compound & space group & system & method & theoretical electronic band gap [eV] & observed \\
\hline
Bi$_{3}$Sn & R-3m, no. 166 & - & PBEsol & 0.0 & - \\
Y10BC & C2/m & - & HSE12s & 0.0 & - \\
NbLaCaBaO$_{6}$ & Cm, no. 8 & - & HSE06 & 4.9 & - \\
Y$_{2}$AsN & P4/mmm, no. 123 & at 5 GPa & r2SCAN+rVV10 & 0.0 & - \\
orthorhombic SnCsBr$_{3}$ & - & - & HSE06 & 3.2 & - \\
zinc-blende HgTe & - & +2.4% biaxial strain in the (001) plane, other dimensions held & WC & 0.0 & unstrained HgTe (zincblende, F-43m): band gap 0.0 eV (298 K, zero-gap, direct) \\
Rh2O3(II)-type Ga$_{2}$O$_{3}$ & - & +2% uniaxial strain along [001] & GW (G₀W₀@r2SCAN) & 4.5 & unstrained Ga2O3 (beta (monoclinic), C2/m): band gap 4.7 eV (XPS O 1s energy loss) \\
Ta2GeB & P63/mmc & - & HISS+SOC & 0.0 & - \\
ordered Ga$_{0.25}$Al$_{0.75}$As & P-43m, no. 215 & +3% biaxial strain in the (001) plane, other dimensions held & optB86b-vdW & 0.8 & unstrained Ga0.25Al0.75As (alloy, F-43m): band gap 2.0 eV (300 K, indirect, Schottky barrier photoresponse) \\
6H-ZnS & - & at 3 GPa & LDA & 2.2 & ZnS (6H, P63mc) at ambient pressure: band gap 3.84 eV \\
Mg4SeTe3 & I-42m & +0.8% biaxial strain in the (001) plane & evGW@r2SCAN & 4.0 & - \\
Ta2WMoC4 & Pmm2 & on the lattice of Ta2WMoN4 & HSE06 & 0.0 & - \\